We ran PBEsol, harmonic on SrRhPb3 [I4mm, no. 107] (element: Sr) and found that its lowest zone-centre optic phonon wavenumber calculated with PBEsol (negative when imaginary) is 42 1/cm, its highest Γ-point phonon frequency without LO-TO splitting (PBEsol) is 187 1/cm, its PBEsol-calculated frequency of the lowest-lying cell-doubling phonon (negative for an unstable mode) is 16 1/cm, its largest imaginary phonon frequency from PBEsol (shown as negative, 0 if none) is 0 1/cm, its maximum lattice vibrational frequency at the PBEsol level is 195 1/cm and its ⟨ωph⟩ from PBEsol is 89 1/cm.

We ran r2SCAN on K3NbO4 [Pmn2_1, no. 31] and found that its electronic part of the relative permittivity (εel) is 2.42, its frequency of the softest optical mode at the Brillouin-zone center is 54 1/cm, its ω_max(Γ) with LO–TO splitting is 815 1/cm and its mean polar phonon frequency is 176 1/cm.

We ran r2SCAN on Tc4CoGe3 [P4/mmm] (remark: the magnetic order is undecided) and found that its net magnetic moment μ is 0.00 μ_B/atom.

When CsRbSnClF3 [Pnma, no. 62] is calculated with r2SCAN+rVV10, the cell volume per atom is 25.3 Å³ per atom.

When HfZr [Pmma] is calculated with r2SCAN, the net magnetic moment μ is 0.00 μ_B/atom.

We ran PBEsol on L11 PtAg [R-3m, no. 166] and found that its logarithmic average phonon frequency ω_log is 13.7 meV and its λ⟨ω²⟩ is 41 meV².

We ran r2SCAN+rVV10 on zirconium nitride bromide [Pmmn, no. 59] and found that its cell volume per atom is 21.5 Å³ per atom. Experiment gives it a volume of 21.37 Å³/atom (diffraction).

When zirconium silicon selenide [P4/nmm, no. 129] is calculated with r2SCAN, the solar-weighted absorptance of a planar surface is 54 %, the localized surface plasmon resonance quality factor −ε1/ε2 at 633 nm is 0.00, the reflectivity at 633 nm is 39 %, the luminous transmittance in daylight (10 nm film) is 32 %, the polarization contrast in reflectance at 633 nm is 5 points and the plasma frequency anisotropy ωp,mid/ωp,max along the principal axes is 1.

We ran r2SCAN on Re2Al [I4/mmm] and found that its mass per unit volume is 15.57 g/cc, its cohesive energy per atom is 6.53 eV atom⁻¹ and its density of states at the Fermi energy is 0.457 per eV per atom.

We ran DD-r2SCANH with spin-orbit coupling on KInI2 [R-3m, no. 166] and found that its bandgap difference (lowest direct − fundamental, DD-r2SCANH) is 0.00 eV.

We ran HSE06 on alpha-PbO2-type calcium chloride and found that its calculated Eg (direct) is 7.04 eV and its mass per unit volume is 2.17 g/cc. Experiment gives CaCl2 (Pnnm) a band gap of 10.5 eV (single crystal, XPS and quantum yield) and a density of 2.15 g/cm³ (given as specific gravity).

We ran anisotropic Eliashberg theory in PBEsol on ScMg2 [I4/mmm] and found that its Tc obtained by solving the anisotropic Eliashberg equations is 0.0 K.

When Li2PdAg2 [R-3m, no. 166] is calculated with PBEsol, the intrinsic resistivity at 300 K is 3.4 micro-ohm cm.

We ran a learned potential, at 300 K with vibrations, on a structure that the potential relaxed and DFT didn't on Nd4N3S [Pm-3m] and found that its mean atomic volume at T = 300 K from a machine-learned force field with lattice vibrations is 18.49 Å³ per atom.

We ran r2SCAN on orthorhombic indium monosulfide and found that its electron density-of-states effective mass is 0.48 m_e, its smallest principal value of the conduction-band effective mass tensor is 0.16 m_e, its maximum directional electron effective mass is 0.44 m_e, its energy separation to the next conduction band at the CBM is 1.02 eV, its density of states effective mass of holes mdh is 0.67 m_e and its lowest hole effective mass in any crystal direction is 0.29 m_e. In experiments on it, the electron mass is 0.4 m_e (orthorhombic).

When antiperovskite Na3OCl (gap: HSE06) is calculated with the Bethe-Salpeter equation (on r2SCAN's bands, from HSE06's gap), the excitation energy of the lowest bright exciton (using the HSE06 band gap) is 2.87 eV.

We ran optB86b-vdW on Hf2Zr2B2Cl3 [R3m, no. 160] and found that its net magnetic moment μ is 0.00 μ_B/atom.

When TiGePo [P4/nmm] is calculated with rev-vdW-DF2, the calculated bandgap is 0.00 eV.

When NaCuHfSe3 [Cmcm, no. 63] is calculated with r2SCAN+rVV10, the mass per unit volume is 6.52 g/cc, the decomposition energy (negative if stable) is 13 meV/atom and the cohesive energy per atom is 4.55 eV atom⁻¹.

We ran r2SCAN+rVV10 on CaBiS2I [C2/m, no. 12] and found that its formation energy from the elements is -1.27 eV atom⁻¹.

We ran r2SCAN on BaTa2S4 [Pmc21] and found that its net magnetic moment μ is 0.00 μ_B/atom.

We ran r2SCAN on CaIn2P2 [P-6m2, no. 187] (nonmagnetic calculation) and found that its mass per unit volume is 4.39 g/cc and its cohesive energy per atom is 3.45 eV atom⁻¹.

We ran r2SCAN on Cs7AuC58 [P2/m, no. 10] (wavelength: 633, thickness: 10) and found that its minimum plasma energy over polarizations is 0.80 eV, its plasma frequency anisotropy ωp,mid/ωp,max along the principal axes is 0.91, its width of the transparency window above the lowest plasmon is 0.66 eV, its reflectivity at 633 nm is 28 %, its localized surface plasmon resonance quality factor −ε1/ε2 at 633 nm is 0.00 and its lightness L* is 36.

We ran PBE on RaBa [Pm-3m] and found that its cell volume per atom is 66.7 Å³ per atom.

When YAu2Cd [Fm-3m, no. 225] is calculated with PBEsol, the logarithmic average phonon frequency ω_log is 4.4 meV, the intrinsic London penetration depth is 41 nm, the intrinsic coherence length ξ0 is 315 nm, the superconducting gap variation over the Fermi surface is 28 % and the λ⟨ω²⟩ is 50 meV².

We ran r2SCAN+rVV10 on sphalerite zinc selenide and found that its hot-electron cooling rate −dE/dt from polar LO-phonon emission is 0.678 eV/ps, its mean time between polar phonon emissions by a hot electron is 31.9 fs, its effective mass m* of hot electrons is 0.143 m_e, its Fröhlich cooling rate of a hot hole is 1.459 eV/ps, its hot-hole Fröhlich scattering time for phonon emission is 14.8 fs and its hot-hole effective mass is 0.723 m_e.

When PdGaGe [F-43m, no. 216] is calculated with r2SCAN, the formation energy from the elements is -0.32 eV atom⁻¹.

When LaRh3Al2 [P6/mmm, no. 191] is calculated with PBE, the cell volume per atom is 17.7 Å³ per atom.

We ran r2SCAN+rVV10, from the optical spectrum on HfBBr [R3m] and found that its plasma frequency ωp of the free electrons is 2.18 eV.

We ran r2SCAN on silver hexafluoroantimonate [R-3, no. 148] and found that its cell volume per atom is 15.8 Å³ per atom. In the lab, AgSbF6 (Ia-3) shows a volume of 14.70 Å³/atom (diffraction).

When MgPdAs [F-43m, no. 216] is calculated with PBEsol, the mass per unit volume is 6.26 g/cc and the density of states at the Fermi energy is 0.44 per eV per atom.

We ran r2SCAN on Cu3VTe3Se [R3m] and found that its mass per unit volume is 5.90 g/cc, its decomposition energy (negative if stable) is 2 meV/atom and its cohesive energy per atom is 3.58 eV atom⁻¹.